r2SCAN gives Ga2NAs [Pmc2_1] a unit-cell parameter a of 3.584 angstrom, a b lattice parameter of 6.222 angstrom, a lattice parameter c of 5.865 angstrom, a mass density of 5.799 g/cm^3, an average nearest-neighbour interatomic distance of 2.099 angstrom and a mean bond length at the N site for 4-fold coordination of 2.019 angstrom. r2SCAN+D3(BJ) predicts that W2S3Te [P1] has a unit-cell parameter a of 3.258 angstrom, a b lattice parameter of 5.607 angstrom, a lattice parameter c of 6.810 angstrom, a mass density of 8.201 g/cm^3, an average nearest-neighbour interatomic distance of 2.454 angstrom and a mean bond length at the S site for 3-fold coordination of 2.411 angstrom. r2SCAN gives AlB2-type MgB2 a unit-cell parameter a of 3.071 angstrom, a lattice parameter c of 3.502 angstrom, a mass density of 2.666 g/cm^3, an average nearest-neighbour interatomic distance of 2.013 angstrom and a mean bond length at the Mg site for 12-fold coordination of 2.492 angstrom. As measured, it has a = 3.085, c = 3.522 Å (hexagonal AlB2-type, 300 K, single-crystal x-ray diffraction) and a density of 2.57 g/cm³. r2SCAN gives Ge3C [R3m] (-0.75% [11-20] uniaxial strain) a unit-cell parameter a of 3.628 angstrom, a lattice parameter c of 18.14 angstrom, a mass density of 5.567 g/cm^3, an average nearest-neighbour interatomic distance of 2.119 angstrom, a minimum first-shell distance around C of 1.993 angstrom and a maximum first-shell C–neighbour separation r_max of 2.183 angstrom. PBEsol gives BaAg2Br8 [I422] (+1% [110] uniaxial strain) a unit-cell parameter a of 7.647 angstrom, a lattice parameter c of 11.77 angstrom, a mass density of 4.790 g/cm^3, an average nearest-neighbour interatomic distance of 2.580 angstrom, a minimum first-shell distance around Ag of 2.512 angstrom and a maximum first-shell Ag–neighbour separation r_max of 2.519 angstrom. r2SCAN predicts that SrPbF6 [R-3] has a unit-cell parameter a of 7.170 angstrom, a lattice parameter c of 7.299 angstrom, a mass density of 6.267 g/cm^3 and an average nearest-neighbour interatomic distance of 2.154 angstrom. r2SCAN gives stannite Cu2CdGeS4 a unit-cell parameter a of 5.496 angstrom, a lattice parameter c of 10.47 angstrom, a mass density of 4.624 g/cm^3 and an average nearest-neighbour interatomic distance of 2.300 angstrom. In the lab, Cu2CdGeS4 (orthorhombic, Pmn21) shows a density of 4.6 g/cm³ (from X-ray cell). r2SCAN gives Y2HfZn3 [C2/m] a unit-cell parameter a of 8.480 angstrom, a b lattice parameter of 4.894 angstrom, a lattice parameter c of 6.011 angstrom, a mass density of 7.354 g/cm^3, an average nearest-neighbour interatomic distance of 2.940 angstrom and a mean bond length at the Hf site for 8-fold coordination of 2.993 angstrom.